Calculated properties

compound; symmetry; case; method; remark; maximum zone-center phonon frequency (no LO-TO splitting) [cm^-1]; observed
Ni5Pd; R32; -; GGA-PBEsol; without LO-TO splitting; 291; -
Sc2GaC; R3m; -; GGA-PBEsol; without LO-TO splitting; 520; -
CaZn2In; P4/mmm; on the lattice of CaAu2In; r²SCAN; without LO-TO splitting; 204; -
RhCu7; P4/mmm; -; GGA-PBEsol; without LO-TO splitting; 260; -
Cd3AsBr2Cl; Pm; -; r²SCAN; without LO-TO splitting; 247; -
VPt; P4/mmm; -2% biaxial strain in the (001) plane; GGA-PBEsol; without LO-TO splitting; 236; -
Sr6Cu2AuBi3; Immm; on the lattice of Ca6Cu2AuBi3; GGA-PBEsol; without LO-TO splitting; 165; -
SiGe; R-3m; +1% biaxial strain in the (11-20) plane; GFN1-xTB (tight binding); without LO-TO splitting; 426; Si0.5Ge0.5 (diamond-type random alloy, Fd-3m): highest zone-centre phonon 490 cm⁻¹ (film, 300 K, Raman scattering)
Sn5C3Si2; Cm; -; PET-MAD-S 1.6 (machine-learned potential); without LO-TO splitting; 854; -
AgCuGa2Se4; I-42m; -; GGA-PBEsol; without LO-TO splitting; 254; -
half-Heusler HfRhAs; -; -; PET-OMAD-S+D3(BJ) (machine-learned potential); without LO-TO splitting; 214; -
BaPbCdO2Cl2; Cm; on the lattice of SrPbCdO2Cl2; GGA-PBEsol; without LO-TO splitting; 538; -
InGa2P3; I-4m2; +1.2% biaxial strain in the (001) plane; r²SCAN; without LO-TO splitting; 358; -
GaAl2B2Sb5; R3m; -; GGA-PBEsol; without LO-TO splitting; 564; -
Hf2FeCoAl8; I4/mmm; -; PET-OMat-S (machine-learned potential); without LO-TO splitting; 412; -
Rb4OBrI; I4mm; -; r2SCAN+D3(BJ)-ATM; without LO-TO splitting; 252; -
AgInAt4; I-4; -0.8% biaxial strain in the (001) plane; GGA-PBEsol; without LO-TO splitting; 150; -
KB3S5; P1; +2.4% uniaxial strain along [010], other dimensions held; HSE; without LO-TO splitting; 982; -
Zr8Fe3Ge; P422; -; GGA-PBEsol; without LO-TO splitting; 243; -
HgAsAlSeTe3; P1; -; HSEsol; without LO-TO splitting; 404; -
Ti2TaMoSi4; Pmm2; -; GGA-PBEsol; without LO-TO splitting; 422; -
Ba3S2Se; P-3m1; -; PET-MAD-S 1.6 (machine-learned potential); without LO-TO splitting; 233; -
AuCdGaTe3; Cm; -; GGA-PBEsol; without LO-TO splitting; 209; -
Na2AgI3; Immm; -; GGA-PBEsol; without LO-TO splitting; 147; -